crystal	space group	system	functional	remark	result	measured
tetragonal ordered Ba0.5Sr0.5HfO3	No. 123	[110]–[001] shear strain: +3%	r²SCAN	-	energy relative to the unstrained cell 3.738 meV/atom; shear stress 2.828 GPa	-
orthorhombic GeSi2O6	No. 21	uniaxially strained by -2% along [001]	LDA	-	volume 14.3 Å³ per atom	-
h-BN	P63/mmc	-1.6% uniaxial strain along [11-20]	HSE06@PBE	-	calculated band gap 4.84 eV	unstrained BN (hexagonal, P63/mmc): band gap = 6.4 eV (approximate)
trigonal lanthanum lutetium oxide	No. 156	biaxially strained by -1.6% in the (0001) plane	GGA-PBE	-	lattice constant a 3.704 Å; lattice constant c 6.100 Å; density 8.292 g/cm³; longest distance from Lu to its first shell of neighbours 2.170 Å; strain normal to the (0001) plane 1.734 %	-
orthorhombic Cu6SnSb	No. 25	[001] axis strained by +3%, remaining dimensions unchanged	r²SCAN	-	density of states within about 0.2 eV of the Fermi level 0.219 states/eV per atom	-
rhombohedral TiCrI6	No. 146	-	rVV10	-	calculated band gap 0.00 eV	-
monoclinic Mg2HgIn2Pb	No. 6	-	MACE-MPA-0 (machine-learned potential)	-	shear modulus (Hill average) 5.51 GPa; Young's modulus (Hill average) 15.70 GPa; Poisson's ratio (Hill average) 0.426; longitudinal speed of sound in a polycrystal 2.394 km/s; transverse speed of sound in a polycrystal 0.859 km/s; elastic Debye temperature 98.76 K	-
trigonal ordered Ge0.25Si0.75O2	No. 150	ordering with P321 symmetry, 50% of pairs unlike	r²SCAN	-	energy relative to the P3 order -0.010 meV/atom	-
hexagonal NiCu	No. 187	-	EAM (force field)	-	energy relative to the P4/mmm structure 4.16 meV/atom	-
D022 niobium trialuminide	No. 139	ε_biax = +2.25% in the (001) plane, all other strains zero	MACE-MPA-0 (machine-learned potential)	-	energy relative to the unstrained cell 18.95 meV/atom; mean in-plane stress, positive in tension 8.242 GPa	-
rhombohedral ordered Sn1.5Si0.5C3	No. 160	-	PET-OMAD-S (machine-learned potential)	without LO-TO splitting	highest zone-center phonon 1094 cm⁻¹	-
orthorhombic TiCO4	No. 65	-	GGA-PBEsol	-	volume 8.1 Å³ per atom	-
orthorhombic ordered Ge0.375Si0.625	No. 38	biaxially strained by +4.5% in the (001) plane	CHGNet 0.3.0 (machine-learned potential)	-	lowest optical phonon at the zone centre (negative if imaginary) 63.88 cm⁻¹	-
monoclinic NaFeSn2O6	No. 15	-	GGA-PBEsol	not the ground state	electron effective mass 1.87 electron masses	-
monoclinic NbWMo2S8	No. 8	uniaxially strained by -1.2% along [010]	GFN1-xTB (tight binding)	-	energy relative to the unstrained cell 1.142 meV/atom; uniaxial stress, positive in tension -1.856 GPa	-
rhombohedral Rb4PtPdF12	No. 166	biaxially strained by -2.4% in the (0001) plane	PET-OMat-S (machine-learned potential)	-	energy relative to the unstrained cell 1.921 meV/atom; mean in-plane stress, positive in tension -0.715 GPa	-
Al4As3Sb	Pmm2	-	PET-OMat-S (machine-learned potential)	-	elastic Debye temperature 352.0 K	-
rhombohedral In2SbBi	No. 160	biaxially strained by -0.8% in the (0001) plane	GGA-PBEsol	-	volume 35.9 Å³ per atom	-
PbMgSe2	R-3m	-	r²SCAN	-	calculated smallest direct gap 1.398 eV	-
CaHgF3	R3c	-	r²SCAN	-	formation energy -2.79 eV per atom	-
InSc4N5	R3m	-	LAK	-	electron effective mass 0.38 electron masses	-
alpha-quartz silica	No. 154	-	vdW-DF	-	volume 12.6 Å³ per atom	volume = 12.58 Å³/atom (diffraction)
rock-salt silver fluoride	No. 225	-	PET-OMAD-S (machine-learned potential)	without LO-TO splitting	highest zone-center phonon 200 cm⁻¹	zone-centre TO phonon = 5.1 THz (NaCl structure)
germanium-III	-	-	GGA-PBE	-	bulk modulus 52 GPa	bulk modulus = 76 GPa (Ge-III, st12, pressure derivative fixed at 5, compression)
rhombohedral magnesium germanium nitride	No. 166	uniaxially strained by +1.6% along [0001]	GGA-PBE	-	energy relative to the unstrained cell 2.999 meV/atom; uniaxial stress, positive in tension 6.375 GPa	-
tetragonal rubidium ozonide	No. 140	-	SevenNet-l3i5 (machine-learned potential)	-	volume 20.0 Å³ per atom	-
rhombohedral Au6CdZrSe6	No. 146	-	GGA-PBE	-	formation energy -0.29 eV per atom	-
SnPt3S2Se6	-	sheet, -1.6% uniaxial strain along a shortest lattice vector	GGA-PBE	-	transverse strain in the plane 0.383 %	-
SrBiSe2F	-	two-dimensional (2D) nanosheet, same cell size and shape as SrBiS2F	HSE06@PBE	-	electron affinity 4.06 eV	-
monoclinic HfSi2N4	No. 11	-	GGA-PBEsol	doubtful	hole mass (harmonic mean over directions) 1.516 m_e	-
rutile PdF2	P42/mnm	-	r2SCAN+rVV10	-	density of states within about 0.2 eV of the Fermi level 0.828 states/eV per atom	-
ordered In0.5Ga0.5S0.25Se0.75	-	two-dimensional (2D) nanosheet, biaxially strained in plane by -1.5%	PET-OMat-S (machine-learned potential)	-	energy relative to the unstrained cell 3.557 meV/atom; mean in-plane stress, positive in tension -1.192 N/m	-